Crystal & Space group & System & Functional & Remark & Result & experiment \\
\hline
Ga4SiGe3O14 & R-3m & - & SevenNet-0 (machine-learned potential) & - & V/N 9.8 Å^3/atom & - \\
SrAu2SiS3Se & P1 & - & DFT-PBEsol & - & V/N 23.4 Å^3/atom & - \\
Ga2NAs & P-4m2 & - & DFT-PBEsol & - & mass per unit volume 5.829 g/cc; mean nearest-neighbor separation 2.163 Å; lattice parameter a 3.627 Å; cell length c 9.889 Å; mean bond length between the As site and its 4 nearest neighbours 2.370 Å & - \\
shcherbinaite (divanadium pentoxide) & - & under biaxial strain of +1% in the (001) plane & DFT-r2SCAN & without LO-TO splitting & highest-frequency Γ mode without LO–TO splitting 1041 1/cm & unstrained V2O5 (layered V2O5 (PDF 41-1426), Pmmn): highest zone-centre phonon 996 cm⁻¹ (powder, operando Raman spectroscopy) \\
Mg3ZnSeTe3 & Cm & under biaxial strain of -1.5% in the (100) plane & DSH & - & calculated VBM–CBM gap 3.12 eV & - \\
TiWCr2 & Fm-3m & - & DFT-PBEsol & - & mean density of states in a window of roughly ±0.2 eV centred on EF 1.012 states/eV per atom; mean Fermi speed 4.325 10⁵ m/s; Voigt–Reuss–Hill shear modulus 72.39 GPa; Young's modulus E in the Hill approximation 197.3 GPa; elastic modulus C11 393.1 GPa; elastic modulus C12 164.1 GPa & - \\
Zn4SSe2Te & I-4 & - & DFT-r2SCAN & - & V/N 23.3 Å^3/atom & - \\
ZnCdSSe & Cm & pressurized to 1 GPa & evGW@r²SCAN & - & calculated VBM–CBM gap 2.63 eV & Cd0.5Zn0.5S0.5Se0.5 (wurtzite, P63mc): band gap 2.45 eV (film, 300 K, optical transmission) \\